Computed values

1. Rb4AgI5 (Immm): PBEsol D_calc 4.199 g/cm^3, average nearest-neighbor distance 3.388 Å, cell length a 4.730 Å, unit-cell parameter b 7.121 Å, length of lattice vector c 25.46 Å, average of the 6 shortest interatomic distances from the Ag site 3.223 Å
2. AuPbSb (F-43m): r2SCAN D_calc 10.60 g/cm^3, average nearest-neighbor distance 2.991 Å, cell length a 6.908 Å, average of the 4 shortest interatomic distances from the Pb site 2.991 Å
3. Y2TaNbO8 (P2): r2SCAN D_calc 6.542 g/cm^3, average nearest-neighbor distance 1.974 Å, cell length a 5.115 Å, unit-cell parameter b 5.447 Å, length of lattice vector c 5.311 Å, conventional unit-cell parameter β 96.14 deg
4. Fe2Ni9As (P4/mmm), P = 5 GPa: PBEsol relative volume change -2.180 %
5. Co4PtCu (P-6): EAM (force field) VRH shear modulus G 60.85 GPa, Hill-averaged Young's modulus 165.1 GPa, C11 256.9 GPa, C12 165.3 GPa, C13 133.9 GPa, C33 349.2 GPa
6. silica (P21/c), -1.5% (100) biaxial strain: r2SCAN electron band mass 0.56 mₑ [expt.: SiO2 (amorphous): electron mass 0.5 m_e (film, tunnelling effective mass, thermally grown thin oxide, Fowler-Nordheim tunnelling)]
7. MoAu5 (P2/m), -0.8% (001) biaxial strain: PBEsol+DMFT maximum dynamically screened moment of a d shell in the paramagnetic state 2.073 μB, largest equal-time local magnetic moment of any d shell 2.682 μB
8. Li2CdSiS2Te2 (C2): PBEsol electron band mass 0.20 mₑ
9. yttrium disilicide (P6/mmm): SOGGA average volume per atom 18.4 Å³ per atom [expt.: volume 17.53 Å³/atom (diffraction)]
10. Fe3GaTl2 (P4/mmm): MACE-MPA-0 (machine-learned potential) C44 25.51 GPa, Poisson's ratio ν_H in the Hill approximation 0.408, speed of sound (longitudinal, polycrystalline) 2.769 km/s, shear sound speed (polycrystalline) 1.091 km/s, Θ_D (elastic) 144.1 K
11. manganese mononitride (I4/mmm), +2% (001) biaxial strain: PBEsol DOS within ~0.4 eV of E_F 0.495 states/eV per atom, maximum local spin moment 2.993 μB, E_MAE (easy axis > 0) -0.004 meV/atom, magnetocrystalline anisotropy constant K (K > 0 for an easy axis) -0.081 MJ/m³, m_L (most magnetic element) -0.002 μB, strain-induced change in total energy 10.29 meV/atom [expt.: unstrained MnN (θ, tetragonally distorted rocksalt, I4/mmm): ordered moment 3.3 μB (for Mn, 298 K, neutron powder diffraction)]
12. ErIrSi3 (I4mm): PBEsol+SOC net magnetic moment μ 0.48 μB per atom